Computed values

Q: What does PBE+D3(BJ) give for the (11-20) surface of Si2CGe (P3m1) (3.5 Å film)?
A: The electron affinity is 4.52 eV.

Q: What does SevenNet-0+D3(BJ) (machine-learned potential) give for AlInO₃(100) (C2/m, monoclinic) (6.3 Å film)?
A: The surface energy is 0.62 J/m2.

Task: estimate the PBE+D3(BJ) result for In₂AsSb (P3m1, trigonal).
Answer: calculated band gap 0.00 eV
Experimentally, InAs0.50Sb0.50 (alloy, zinc blende, F-43m) has a band gap of 0.11 eV (film, 5 K, magneto-infrared transmission).

Task: estimate the PBE0 result for Pb substituting for Al (PbAl) in AlB₂P₃ (P3m1, trigonal) (1 in 4) (remark: doubtful: the step to a band edge, which was taken from another method's bands, may not hold here).
Answer: calculated gap between filled and empty levels 0.000 eV

Task: estimate the GGA-PBE result for a neutral Cu-site vacancy (VCu) in AlNiCuAg (F4̄3m, cubic) (32-atom cell).
Answer: density of states within about 0.4 eV of the Fermi level 0.433 states/eV per atom

Task: estimate the DFT-LDA result for Al₃Ga₂InP₆ (P31m, trigonal).
Answer: bulk modulus 86 GPa

Q: What does WC give for the neutral N self-interstitial (Nᵢ) in GaScYN₃ (P3m1, trigonal) (24-atom cell, from the pure elements) (remark: doubtful: it includes the strain energy of another functional's geometry)?
A: The defect formation energy is 2.73 eV.

Q: What does GGA-PBEsol give for CuLiClBr(112̄0) (P3m1, trigonal) (11.6 Å film)?
A: The mean distance to the nearest neighbour is 2.307 Å, the distance between the film's outermost nuclei is 10.35 Å and the shortest distance between two atoms is 2.217 Å.